DFT results

CdGa2O4 spinel; hybrid DFT (HSE06); calculated minimum direct band gap: 3.50 eV [lab value: band gap 3.5 eV (powder, diffuse reflectance)]
tetragonal Fe2O(PO4) (I4_1md), element: Fe; PBEsol+U+V (U and V by linear response); maximum atomic moment m_max within PBEsol+U+V: 3.95 Bohr magnetons
KMn2AsS (I4mm); DFT (r2SCAN); crystallographic density D_x: 3.71 g cm⁻³; cohesive energy per atom: 3.56 eV per atom
monoclinic KTcCl3 (C2/c); G0W0 with the Bethe-Salpeter equation (from r²SCAN); calculated G0W0+BSE optical gap: 1.80 eV; lowest direct excitonic transition energy from G₀W₀ and the Bethe–Salpeter equation: 1.81 eV; calculated exciton binding energy included in the optical gap: 1.86 eV
tetragonal Cs2SF6 (P4mm); DFT (r2SCAN); V/N: 20 Å³ per atom
ZrPd4Cd3 (Im-3m); DFT (r2SCAN); crystallographic density D_x: 10.27 g cm⁻³; cohesive energy per atom: 3.62 eV per atom; DOS at the Fermi level: 0.579 per eV per atom
orthorhombic K2V2HCl5 (Amm2); hybrid DFT (HSE06); calculated band gap: 4.3 eV
monoclinic In2ZrF6 (C2/c); DFT (PBE); formation energy per atom: -2.8 eV per atom